First-principles data

## Co3Ni (P4/mmm)
DFT (PBEsol) results
volume per atom: 10.4 A^3/atom

## Ni7Ge (P-6m2)
DFT (PBEsol) results
volume per atom: 10.7 A^3/atom

## orthorhombic ZnTiO3 (zinc metatitanate) (Pnma)
r2SCAN meta-GGA results
volume per atom: 10.0 A^3/atom

## orthorhombic Br (bromine) (Cmce)
PET-MAD-S 1.6+D3(BJ) (machine-learned potential) results
volume per atom: 31.3 A^3/atom
measured: volume = 33.99 Å³/atom (250 K, diffraction)

## Zn3Al2O6 (R3m)
rigid-ion Morse (force field) results
volume per atom: 10.3 A^3/atom

## hexagonal As2AuBa2Cu (P-6m2), P = 6 GPa
optPBE-vdW results
volume per atom: 24.7 A^3/atom

## monoclinic barium bismuthate (C2/m), -3% uniaxial strain parallel to [001]
DFT (PBEsol) results
volume per atom: 16.2 A^3/atom
measured: unstrained BaBiO3 (C2/m): volume = 16.51 Å³/atom (diffraction)

## trigonal Al3Pt2 (P-3m1)
DFT (PBEsol) results
volume per atom: 15.9 A^3/atom